Ba2HgFeS4 [P4/mmm, tetragonal]
functional: SevenNet-l3i5 (machine-learned potential)
elastic constant C44: 5.65 GPa

defect chalcopyrite zinc aluminum selenide
functional: PET-OMAD-S (machine-learned potential)
elastic constant C44: 37.48 GPa
Poisson's ratio (Hill average): 0.233
longitudinal speed of sound in a polycrystal: 4.185 km/s
transverse speed of sound in a polycrystal: 2.469 km/s
elastic Debye temperature: 284.2 K

InCuSnBi [P3m1, trigonal]
functional: MACE-MPA-0 (machine-learned potential)
elastic constant C44: 16.31 GPa
Poisson's ratio (Hill average): 0.374
longitudinal speed of sound in a polycrystal: 2.522 km/s
transverse speed of sound in a polycrystal: 1.132 km/s
elastic Debye temperature: 127.7 K

Hf4InAlC2 [P-6m2, hexagonal]
functional: PET-OMat-S (machine-learned potential)
elastic constant C44: 82.82 GPa

body-centered cubic rubidium
functional: optB88-vdW
elastic constant C44: 3.88 GPa
Poisson's ratio (Hill average): 0.353
experimental value: C44 = 1.71 GPa (cubic, single crystal, 170 K), Poisson's ratio = 0.292 (bcc)

In2Ga3AlP6 [P3m1, trigonal]
functional: SevenNet-0 (machine-learned potential)
elastic constant C44: 24.53 GPa
Poisson's ratio (Hill average): 0.316
Vickers hardness (empirical estimate): 4.330 GPa
longitudinal speed of sound in a polycrystal: 5.165 km/s
transverse speed of sound in a polycrystal: 2.681 km/s
elastic Debye temperature: 316.0 K

Ti3V2CN4 [R-3m, rhombohedral]
functional: MACE-MPA-0 (machine-learned potential)
elastic constant C44: 154.7 GPa

MgCu4S5 [R3m, rhombohedral]
functional: MACE-MPA-0 (machine-learned potential)
elastic constant C44: 12.30 GPa

FeVAs2 [P-3m1, trigonal]
functional: PET-OMat-S (machine-learned potential)
elastic constant C44: 138.6 GPa
Poisson's ratio (Hill average): 0.309
longitudinal speed of sound in a polycrystal: 5.299 km/s
transverse speed of sound in a polycrystal: 2.784 km/s
elastic Debye temperature: 376.5 K

VNi2AlO6 [R3, rhombohedral]
functional: MACE-MPA-0 (machine-learned potential)
elastic constant C44: 77.56 GPa
Poisson's ratio (Hill average): 0.313
longitudinal speed of sound in a polycrystal: 7.783 km/s
transverse speed of sound in a polycrystal: 4.058 km/s
elastic Debye temperature: 634.9 K

Al2NP [R3m, rhombohedral]
functional: SevenNet-0 (machine-learned potential)
elastic constant C44: 38.41 GPa
Poisson's ratio (Hill average): 0.316
Vickers hardness (empirical estimate): 5.369 GPa
longitudinal speed of sound in a polycrystal: 6.915 km/s
transverse speed of sound in a polycrystal: 3.586 km/s
elastic Debye temperature: 486.1 K

NbP [I41md]
functional: r2SCAN
elastic constant C44: 108.7 GPa
Poisson's ratio (Hill average): 0.256
longitudinal speed of sound in a polycrystal: 7.334 km/s
transverse speed of sound in a polycrystal: 4.202 km/s
elastic Debye temperature: 552.3 K
experimental value: C44 = 109 GPa (tetragonal non-centrosymmetric, single crystal, 77 K, ultrasound pulse-echo)